{"compound": "orthorhombic SnCaSr(112)", "space_group": "Pnma", "method": "r2SCAN+rVV10", "surface energy [J/m²]": 0.82}
{"compound": "Tl4SeI2", "space_group": "Pbam", "system": "(010) surface", "method": "r2SCAN+rVV10", "surface energy [J/m²]": 0.24}
{"compound": "orthorhombic GaZnAsS", "space_group": "Pmn21", "method": "r2SCAN+rVV10", "shear modulus [GPa]": 41, "Young's modulus [GPa]": 104}
{"compound": "alpha-HIO3", "method": "diffusion Monte Carlo on cohesion (with LDA's fixed nodes, against r2SCAN+rVV10)", "correction by diffusion Monte Carlo to the cohesive energy [eV per atom]": -0.26}
{"compound": "cubic Cr2Hf", "space_group": "Fd-3m", "system": "NM calculation", "method": "DFT-r2SCAN", "density [g/cm³]": 10.69, "cohesive energy [eV/atom]": 4.35, "states at Fermi level [per eV per atom]": 0.498, "experiment": "Cr2Hf (C14, P63/mmc): density = 10.2 g/cm³"}
{"compound": "cubic BiAuBa2", "space_group": "Fm-3m", "method": "DFT-r2SCAN", "density [g/cm³]": 7.76, "energy above competing phases [meV/atom]": 25, "cohesive energy [eV/atom]": 3.47}
{"compound": "Fe2Ir", "space_group": "I4/mmm", "method": "DFT-r2SCAN", "magnetic moment [μB per atom]": 2.31}
{"compound": "monoclinic Na2K4TeO6", "space_group": "P21/c", "method": "DFT-r2SCAN", "formation energy [eV per atom]": -1.60}
{"compound": "orthorhombic CuKO2", "space_group": "Cmcm", "method": "r2SCAN+U", "formation energy [eV per atom]": -1.14}
{"compound": "hexagonal CrSi2", "method": "DFT-r2SCAN", "theoretical band gap [eV]": 0.57, "experiment": "band gap = 0.35 eV (C40, thermal gap, resistivity and Hall effect)"}
{"compound": "beta-Ca3N2", "method": "diffusion Monte Carlo on cohesion (with LDA's fixed nodes)", "cohesive energy by diffusion Monte Carlo [eV per atom]": 3.90}
{"compound": "orthorhombic BaLiN", "space_group": "Pnma", "method": "the RPA on formation and cohesion (on r2SCAN's orbitals)", "cohesive energy by the RPA [eV per atom]": 3.14, "formation energy by the RPA [eV per atom]": -0.476}
{"compound": "rhombohedral AlBiO3", "space_group": "R3c", "method": "DFT-HSE06", "theoretical least direct gap [eV]": 4.14}
{"compound": "orthorhombic Al5Ti3", "space_group": "Pmmm", "method": "DFT-r2SCAN", "volume [Å³ per atom]": 15.8}
{"compound": "K2Ga2Sb2O7", "space_group": "P-3m1", "method": "the RPA on the volume (on r2SCAN's orbitals)", "volume by the RPA [Å³ per atom]": 18.00}
{"compound": "monoclinic Pb3GeO5", "space_group": "P21", "method": "r2SCANh", "volume [Å³ per atom]": 17.2, "experiment": "volume = 16.69 Å³/atom (diffraction)"}